Computed values

chalcopyrite zinc tin arsenide by HSE06 => calculated largest gap near E<sub>F</sub> 0.665 eV, calculated HOMO-LUMO gap 0.665 eV [experimental value: band gap = 0.7 eV (polycrystal, thermal gap from Arrhenius slope of high-temperature conductivity)]
Y<sub>4</sub>SnBi<sub>2</sub> in #122, In dopant on a Sn site, site fraction 1/4 by r²SCAN => mean density of states in a window of roughly ±0.4 eV centred on E<sub>F</sub> 0.841 states/eV per atom
PtNi6Ge in P-6m2, neutral Pt-on-Ni antisite (site 2 of 2), 24-atom cell, from the pure elements by MACE-MPA-0 (machine-learned potential) => defect formation enthalpy ΔH<sub>f</sub> 0.15 eV
WMoS<sub>2</sub>Se<sub>2</sub> in #26 by HSE06+D3(BJ) => calculated band gap 1.42 eV [experimental value: WMoS2Se2 (alloy, P63/mmc): optical gap = 1.74 eV (nanostructure, UV-Vis absorbance)]
ZrPt7Si2 in I4/mmm by optPBE-vdW => mean density of states in a window of roughly ±0.2 eV centred on E<sub>F</sub> 0.222 states/eV per atom
La<sub>2</sub>IrIn<sub>8</sub> in #65, Zr dopant on a La site, site fraction 1/6 by r2SCAN+SOC (remark: doubtful: it includes the strain energy of another functional's geometry) => ΔE<sub>sub</sub> 1.36 eV
TiAl<sub>7</sub> in #10, neutral N at an interstitial site, Ti-rich case, periodic cell with 32 atoms by rev-vdW-DF2 (remark: doubtful: it includes the strain energy of another functional's geometry) => defect formation enthalpy ΔH<sub>f</sub> -1.04 eV
Cr3Si-type Nb<sub>3</sub>Pt, Ni dopant on a Pt site, site fraction 1/8 by PBEsol => ΔE<sub>sub</sub> 1.41 eV
Ta<sub>6</sub>Nb<sub>5</sub> in #12 by r²SCAN => mean density of states in a window of roughly ±0.4 eV centred on E<sub>F</sub> 1.304 states/eV per atom
Ta<sub>3</sub>WC<sub>3</sub>(11-20) in #160, 4.6 Å thin film by PBEsol => surface energy per unit area 3.46 J m-2
LiTlSSe in #24 by PBEsol => K<sub>0</sub> 33 GPa
NbMn<sub>2</sub> in #194, neutral vacancy on the Mn sublattice (site 2 of 2), supercell size: 36 atoms by r²SCAN => mean density of states in a window of roughly ±0.4 eV centred on E<sub>F</sub> 1.291 states/eV per atom
Fe<sub>4</sub>CoNi<sub>3</sub>Pt<sub>4</sub> in #44 by PBEsol => atomic volume 12.5 Å³ per atom
AuO in I41/a, F substituting for O, 1 in 16 by HSE06 => calculated largest gap near E<sub>F</sub> 0.784 eV
SrYLuF8 in C2 by LDA => electron effective mass 0.60 m₀
ZrPtSe2Te2 in Cm by rev-vdW-DF2 => enthalpy of formation -0.72 eV atom⁻¹